Task: estimate the r²SCAN+rVV10 result for pavonite (Bi₃AgS₅).
Answer: volume 24.4 Å³ per atom
In the lab, Bi3AgS5 (C2/m) shows a volume of 24.46 Å³/atom (diffraction).